First-principles data

Calculations on Ba5Y8Mn4O21 (No. 87) with r2SCAN+U yield a formation energy from the elements of -3.28 eV atom⁻¹.
With DFT-LDA, we obtain for Th2CN (R-3m) a formation energy from the elements of -1.05 eV atom⁻¹.
With r2SCAN meta-GGA, we obtain for TmTa2B6 (P6/mmm) a formation energy from the elements of -0.78 eV atom⁻¹.
Calculations on Tm3Ru2Ge3 (Cmcm) with r2SCAN meta-GGA yield a formation energy from the elements of -0.87 eV atom⁻¹.
Calculations on GeTe3 (No. 25) with HSEsol yield a formation energy from the elements of 0.07 eV atom⁻¹.
With r2SCAN+U, we obtain for pyrochlore Lu2V2O7 a formation energy from the elements of -3.18 eV atom⁻¹.
Calculations on Ga2SiTe (No. 33) with HSE06 hybrid DFT yield a formation energy from the elements of -0.20 eV atom⁻¹.
Calculations on YNi4In6 (No. 121) with r2SCAN meta-GGA yield a formation energy from the elements of -0.34 eV atom⁻¹.
With r2SCAN meta-GGA, we obtain for K2ZrTe3 (No. 14) a formation energy from the elements of -1.22 eV atom⁻¹.
With r2SCAN meta-GGA, we obtain for LiAu3 (Pm-3m) a formation energy from the elements of -0.37 eV atom⁻¹.
With r2SCAN+rVV10, we obtain for CdIn2GeN4 (Pmn21) a formation energy from the elements of -0.16 eV atom⁻¹.
Calculations on BiSbTeSe2 (R3m) with HSE06+D3 yield a formation energy from the elements of -0.31 eV atom⁻¹.
Calculations on CuMnVO4 (No. 63) with r2SCAN+U yield a formation energy from the elements of -1.93 eV atom⁻¹.
Calculations on beta-GaO(OH) with HSE06 hybrid DFT yield a formation energy from the elements of -1.61 eV atom⁻¹. As measured, GaO(OH) (Pnma) has a formation enthalpy of -705.1 kJ/mol, or -1.827 eV/atom (powder, from solubility measurements and heat-capacity entropy).
Calculations on YAl (No. 63) with r2SCAN meta-GGA yield a formation energy from the elements of -0.47 eV atom⁻¹.
With HSEsol, we obtain for MgCdSn2P4 (No. 82) a formation energy from the elements of -0.26 eV atom⁻¹.
With optB86b-vdW, we obtain for K2Mg(CO3)2 (R-3m) a formation energy from the elements of -2.05 eV atom⁻¹.
With r2SCAN meta-GGA, we obtain for Ga2Ge2O7 (No. 15) a formation energy from the elements of -1.91 eV atom⁻¹.
Calculations on Suzuki-phase Na6MgBr8 with HSE06 hybrid DFT yield a formation energy from the elements of -1.71 eV atom⁻¹.
With r2SCAN+rVV10, we obtain for Nd2InNbO7 (No. 74) a formation energy from the elements of -3.15 eV atom⁻¹.
Calculations on Ac3Al2Sn2 (No. 71) with r2SCAN+rVV10 yield a formation energy from the elements of -0.71 eV atom⁻¹.
Calculations on NiAs-type CuSn (No. 194) with r2SCAN meta-GGA yield a formation energy from the elements of 0.01 eV atom⁻¹.
With r2SCAN meta-GGA, we obtain for Sr2Cd6In (No. 63) a formation energy from the elements of -0.30 eV atom⁻¹.
With r2SCAN meta-GGA, we obtain for Lu4SiSe3 (No. 139) a formation energy from the elements of -1.65 eV atom⁻¹.